Computed values

formula & space group & theory & remark & result & observed \\
\hline
orthorhombic RbSrCrF6 & Imma & DFT-HSE06 & - & magnitude of the largest Cr magnetic moment within atomic spheres 2.41 Bohr magnetons & - \\
monoclinic BeMnPaO5 & C2/c & DFT-HSE06 & - & magnitude of the largest Mn magnetic moment within atomic spheres 3.30 Bohr magnetons & - \\
Tm6SbO12 & R-3 & DFT-HSE06 & 4f moments left out & magnitude of the largest O magnetic moment within atomic spheres 0.17 Bohr magnetons & - \\
monoclinic MgVSi2O6 & C2/c & DFT-HSE06 & - & magnitude of the largest V magnetic moment within atomic spheres 2.22 Bohr magnetons & - \\
trigonal Sr3VSi2O8 & P-3m1 & DFT-HSE06 & - & magnitude of the largest V magnetic moment within atomic spheres 2.23 Bohr magnetons & - \\
monoclinic Ba3FeNb2O9 & C2/m & DFT-HSE06 & - & magnitude of the largest Fe magnetic moment within atomic spheres 3.51 Bohr magnetons & - \\
Fe-langasite Sr3Fe3NbSi2O14 & - & DFT-HSE06 & - & magnitude of the largest Fe magnetic moment within atomic spheres 3.86 Bohr magnetons; magnitude of the largest O magnetic moment within atomic spheres 0.16 Bohr magnetons & ordered moment 3.87 μB (for Fe, 1.8 K, neutron powder diffraction) \\
monoclinic CdMn5Br12 & C2/m & DFT-HSE06 & - & magnitude of the largest Mn magnetic moment within atomic spheres 4.57 Bohr magnetons & - \\
Ba2SmMoO6 & P-1 & DFT-HSE06 & 4f moments left out & magnitude of the largest Mo magnetic moment within atomic spheres 0.50 Bohr magnetons & - \\
triclinic V2OF5 & P1 & DFT-HSE06 & - & magnitude of the largest V magnetic moment within atomic spheres 1.47 Bohr magnetons; magnitude of the largest O magnetic moment within atomic spheres 0.17 Bohr magnetons & - \\
Bi3(O2)(PO4)3 & C2 & DFT-HSE06 & - & magnitude of the largest O magnetic moment within atomic spheres 0.56 Bohr magnetons & - \\
monoclinic RbMnFeCl5 & C2/c & DFT-HSE06 & - & magnitude of the largest Mn magnetic moment within atomic spheres 4.43 Bohr magnetons; magnitude of the largest Fe magnetic moment within atomic spheres 3.51 Bohr magnetons & - \\
monoclinic CaFeP2O7 & P21/c & DFT-HSE06 & - & magnitude of the largest Fe magnetic moment within atomic spheres 3.50 Bohr magnetons & - \\
cubic NaCaFeH6 & F-43m & DFT-HSE06 & - & magnitude of the largest Fe magnetic moment within atomic spheres 0.85 Bohr magnetons & - \\
tetragonal Ba3Mn2O5F2 & I4/mmm & DFT-HSE06 & - & magnitude of the largest Mn magnetic moment within atomic spheres 3.30 Bohr magnetons & - \\
monoclinic CuCoCl3 & C2/m & DFT-HSE06 & - & magnitude of the largest Co magnetic moment within atomic spheres 2.56 Bohr magnetons & - \\
KTiBr3 & P1 & DFT-HSE06 & - & magnitude of the largest Ti magnetic moment within atomic spheres 1.56 Bohr magnetons & - \\
FeAl2TeO8 & Cmmm & DFT-HSE06 & - & magnitude of the largest Fe magnetic moment within atomic spheres 1.76 Bohr magnetons & - \\
K2Cu2Cl5 & Ima2 & DFT-HSE06 & - & magnitude of the largest Cu magnetic moment within atomic spheres 0.44 Bohr magnetons & - \\
cubic Rb2HgNiF6 & Fm-3m & DFT-HSE06 & - & magnitude of the largest Ni magnetic moment within atomic spheres 1.75 Bohr magnetons & - \\
orthorhombic Mg3CoO4 & Cmmm & DFT-HSE06 & - & magnitude of the largest Co magnetic moment within atomic spheres 2.63 Bohr magnetons & - \\
NiCo2O6 & Cmce & DFT-HSE06 & - & magnitude of the largest Co magnetic moment within atomic spheres 1.01 Bohr magnetons & - \\
trigonal NaAgIrCl6 & P-31c & DFT-HSE06 & - & magnitude of the largest Ir magnetic moment within atomic spheres 0.61 Bohr magnetons & - \\
triclinic V2O3F2 & P-1 & DFT-HSE06 & - & magnitude of the largest V magnetic moment within atomic spheres 0.80 Bohr magnetons; magnitude of the largest O magnetic moment within atomic spheres 0.11 Bohr magnetons & - \\
tetragonal PaTcPO & P4/nmm & DFT-HSE06 & - & magnitude of the largest Pa magnetic moment within atomic spheres 0.50 Bohr magnetons & - \\
KNa2HfF8 & P2/m & DFT-HSE06 & - & magnitude of the largest F magnetic moment within atomic spheres 0.48 Bohr magnetons & - \\
AgCO3 & C2/c & DFT-HSE06 & - & magnitude of the largest Ag magnetic moment within atomic spheres 0.52 Bohr magnetons & - \\
LaRh2O6 & P-31m & DFT-HSE06 & - & magnitude of the largest Rh magnetic moment within atomic spheres 0.68 Bohr magnetons; magnitude of the largest O magnetic moment within atomic spheres 0.20 Bohr magnetons & - \\
monoclinic LiCr2F6 & Pc & DFT-HSE06 & - & magnitude of the largest Cr magnetic moment within atomic spheres 3.15 Bohr magnetons & - \\
KCe2S4 & Fd-3m & DFT-HSE06 & - & magnitude of the largest Ce magnetic moment within atomic spheres 0.96 Bohr magnetons & - \\
Sr2La2Mn4O11 & I4/mmm & DFT-HSE06 & - & magnitude of the largest Mn magnetic moment within atomic spheres 3.22 Bohr magnetons & - \\
triclinic Li2Fe2TiO5 & P1 & DFT-HSE06 & - & magnitude of the largest Fe magnetic moment within atomic spheres 3.48 Bohr magnetons; magnitude of the largest O magnetic moment within atomic spheres 0.11 Bohr magnetons & - \\